First-principles data

double perovskite Sr2FeCoO6 in Fm-3m
functional: LDA
density of states within about 0.2 eV of the Fermi level: 0.420 states/eV per atom
spin polarisation near the Fermi level: -62.56 %
largest spin moment on one atom: 2.556 μB

Heusler InAg2Li
functional: GGA-PBEsol
lowest optical phonon at the zone centre (negative if imaginary): 92.54 cm⁻¹

SnGe2Si3N8 in C2
functional: GGA-PBE
volume: 11.3 Å³/atom

hexagonal titanium nitride (TiN) in P6_3/mmc, No. 194
functional: LDA
volume: 9.2 Å³/atom
experimental value: TiN (Fm-3m): volume 9.51 Å³/atom (diffraction)